DFT results

| Compound | Symmetry | Case | Theory | Remark | Result | measured |
|---|---|---|---|---|---|---|
| HgGa₄As₄Se | R3m, no. 160 | (112̄3) surface plane | r²SCAN+rVV10 | - | surface formation energy 0.78 J m⁻² | - |
| GaPO4 | I-4 | - | derived from a search for surface states (r²SCAN) | may differ on a face or cut of like energy | surface-to-bulk band gap ratio (semilocal DFT) 70 % | - |
| Sr₂C₃ | C2/m, no. 12 | start: r²SCAN | GW (G₀W₀@r²SCAN) | - | calculated E_g 1.93 eV | - |
| Zn₄Ti₃Ge₃O₁₆ | P1, no. 1 | (011) surface plane | r2SCAN | - | surface formation energy 1.15 J m⁻² | - |
| α-Y₂Si₂O₇ | - | - | r2SCAN | - | modulus of elasticity in shear 56 GPa; modulus of elasticity 148 GPa | Y2Si2O7 (C2/m): shear modulus 65 GPa; Y2Si2O7 (beta (type C), C2/m): Young's modulus 188 GPa (ceramic, 300 K, nanoindentation) |
| RbNb₂O₄ | Amm2, no. 38 | - | r2SCAN | - | bulk modulus K 154 GPa | - |
| ZnHfSiO₄F₂ | Pna2₁, no. 33 | Ruᵢ center | r²SCAN, against HSE06's band edges | - | donor depth below E_c 2.64 eV; acceptor charge transition level referenced to the VBM 4.72 eV; deepest defect transition level, from the nearer of the VBM and CBM 3.29 eV | - |
| Sr₂CuNi₂GaTe₂O₁₂ | P1̄, no. 2 | (001) surface plane, on: cation | r²SCAN+U | - | E_ad of CO on a metal(loid) cation -0.39 eV; E_ad of H₂O on a metal(loid) cation -0.99 eV; adsorption energy difference (CO minus H₂O) at a metal or metalloid cation site 0.60 eV | - |
| CeTi₁₄Sn₄TcO₄₀ | P1, no. 1 | - | r2SCAN | - | volume 11.1 Å³/atom | - |
| Co₂O₃ | C2/m, no. 12 | - | r²SCAN+U | - | maximum local magnetic moment 2.75 Bohr magnetons; magnetization 0.00 T; ferromagnetic stabilization energy relative to the lowest competing magnetic order -148 meV per magnetic atom | - |
| CuTi₃₆N₂₄ | Pmmm, no. 47 | no spin | r2SCAN | - | volume 11.3 Å³/atom | - |
| NaAgGeF6 | P21/c | - | HSE06 | - | calculated E_g 4.78 eV | - |
| Rb₄Y₂CdHfO₈ | Cmce, no. 64 | - | G₀W₀@r²SCAN, before the exciton | - | calculated G0W0 band gap without excitonic effects 4.99 eV | - |
| Hf₂BN | P6₃/mmc, no. 194 | - | r2SCAN | - | bulk modulus K 232 GPa | - |
| YSi2 | Cmcm | - | r2SCAN | - | volume 20.2 Å³/atom | YSi2 (P6/mmm): volume 17.53 Å³/atom (diffraction) |
| Hf₂TiC₂ | C2/m, no. 12 | - | r2SCAN | - | volume 14.0 Å³/atom | - |
| CaZr₂O₂ | R3̄m, no. 166 | (0001) surface plane | r2SCAN | - | surface formation energy 1.40 J m⁻² | - |
| Sc₅Ir₄Ga | P4/m, no. 83 | (201) surface plane | r2SCAN | - | vacuum work function 3.80 eV | - |
| Ti₂N₃H₂ | R3̄m, no. 166 | (0001) surface plane | r²SCAN+D4 | - | surface formation energy 0.24 J m⁻² | - |
| NaLi12Cu5Sn6 | P3m1 | - | r2SCAN | - | bulk modulus K 48 GPa | - |
| WNi5Cu3 | Pmm2 | (001) surface | RPBE | - | energy of adsorption of CO (GGA-RPBE) -1.23 eV | - |
| TiGe3O8 | C2 | - | HSE06 | - | net magnetization 0.00 μB per atom | - |
| NiScTe2 | Pmna | - | r2SCAN | - | volume 25.8 Å³/atom | - |
| CaB₆ | Pm3̄m, no. 221 | - | r2SCAN | - | enthalpy of formation -0.48 eV/atom | formation enthalpy -28.6 kcal/mol, or -0.177 eV/atom (298 K) |
| MnIr₂Cu | P4/nmm, no. 129 | (001) surface plane, slab: large | RPBE | - | adsorption energy of atomic hydrogen at the GGA-RPBE level -0.07 eV | - |
| Sc₄Co₃Cd₃ | P4/mmm, no. 123 | - | r2SCAN | - | bulk modulus K 83 GPa | - |
| WFe4Pb2 | Ibam | - | r2SCAN | - | mass per unit volume 11.09 g cm⁻³; energy relative to the most stable decomposition products 519 meV atom⁻¹; atomisation energy per atom 4.09 eV/atom; Fermi-level density of states 0.69 per eV per atom | - |
| CaIrGe₃ | I4mm, no. 107 | - | r2SCAN | - | enthalpy of formation -0.54 eV/atom | - |
| TiV4W8Hg2 | C2/m | - | PBEsol | - | mass per unit volume 14.86 g cm⁻³; energy relative to the most stable decomposition products 20 meV atom⁻¹; Fermi-level density of states 0.51 per eV per atom | - |
| Cs₂Ag₃Cu₃Ge₈Si₆S₂₄ | R3, no. 146 | - | r²SCAN+rVV10 | - | enthalpy of formation -0.62 eV/atom | - |
| HoSc3Se | Cmcm | - | r2SCAN | 4f moments left out | net magnetization 0.00 μB per atom | - |
| CaPtSc₆I₁₂ | R3̄, no. 148 | - | r²SCAN+rVV10 | - | volume 33.5 Å³/atom | - |